First-principles data

PET-OMAD-S (machine-learned potential) predicts that TiSiC2 in No. 156 (-2% [0001] uniaxial strain) has a cell volume per atom of 11.5 Å^3/atom. GLLB-SC predicts that KO in No. 194 has an electron effective mass of 1.20 m₀. PBEsol gives half-Heusler HfPtGe an electron effective mass of 1.01 m₀. HSE06@PBE gives Cs2AgSbCl6 double perovskite in Fm-3m (at 4 GPa) a computed energy band gap of 2.01 eV. PBEsol predicts that cubic perovskite CsCdBr3 in Pm-3m has a lowest ω_opt(Γ) (< 0 if imaginary) of 33.05 1/cm. r2SCAN predicts that Cd2STe in No. 115 (+1.5% (001) biaxial strain) has a computed smallest direct gap of 1.004 eV. SCAN predicts that rock-salt LaP in Fm-3m (+1.5% uniaxial strain along [001], other dimensions held) (remark: doubtful: the gap is so narrow that the bands may be crossed or inverted) has a computed energy band gap of 0.12 eV. r2SCAN predicts that OsO2 in No. 136 has an electrical resistivity at 300 K of 19.0 micro-ohm cm. In the lab, OsO2 (P42/mnm) shows a resistivity of 60 μΩ cm (single crystal, 300 K, approximate). PET-OMAD-S (machine-learned potential) predicts that Cu3Sc2GaO6 in No. 12 has a cell volume per atom of 12.0 Å^3/atom. WC gives PtCu in I41/amd a computed energy band gap of 0.00 eV. PBEsol on HSE06 bands+SOC predicts that ScAlN2 in No. 166 (remark: doubtful) has a directionally averaged electron mobility at 300 K of 530.5 cm2/V·s, an electron mobility perpendicular to the c axis at 300 K of 518.3 cm2/V·s, an electron mobility μe in the c direction at 300 K of 554.8 cm2/V·s, an electron mobility at 300 K averaged over directions in the strained plane of 518.3 cm2/V·s, a mobility of electrons along the normal to the strained plane at T = 300 K of 554.8 cm2/V·s and a Tr(μh)/3 at T = 300 K of 329.7 cm2/V·s. PBEsol gives antifluorite Na2S in Fm-3m (-1% biaxial strain in the (001) plane) a polycrystalline shear modulus in the Voigt-Reuss-Hill approximation of 18.67 GPa, a VRH Young's modulus of 46.78 GPa, an elastic strain energy of 1.092 meV per atom, an average in-plane normal stress (+ tensile, − compressive) of -0.638 GPa and a Voigt-Reuss-Hill Poisson ratio ν_VRH of 0.253. PBEsol gives rutile MgF2 in P42/mnm (-1% uniaxial strain along [001]) a computed energy band gap of 6.92 eV. In experiments on unstrained MgF2 (P42/mnm), the band gap is 12.4 eV (reflectance). PBE+D3(BJ) predicts that LiAlSi in No. 129 has a D(E) averaged from about 0.2 eV below to about 0.2 eV above EF of 0.165 states/eV per atom. PBE gives zinc-blende CdS (-1.2% (001) biaxial strain) a hole eff. mass (directional harmonic avg.) of 0.287 m₀, an elastic strain energy of 1.212 meV per atom and an average in-plane normal stress (+ tensile, − compressive) of -0.583 GPa. In experiments on unstrained CdS (wurtzite, P63mc), the hole mass is 0.8 m_e. PBEsol predicts that β-Sn in I41/amd (at 8 GPa) has a length of lattice vector a of 5.623 angstrom, a cell parameter along the c axis of 3.047 angstrom, a crystal density of 8.183 g cm⁻³, a mean nearest-neighbour distance of 2.913 angstrom, a d_min(Sn–first shell) of 2.913 angstrom and a longest Sn bond length in the first coordination shell of 3.047 angstrom. In the lab, Sn (body-centred tetragonal, I41/amd) at ambient pressure shows a = 5.832, c = 3.181 Å (298 K). In the lab, Sn (white tin (β, body-centred tetragonal), I41/amd) at ambient pressure shows a density of 7.3 g/cm³.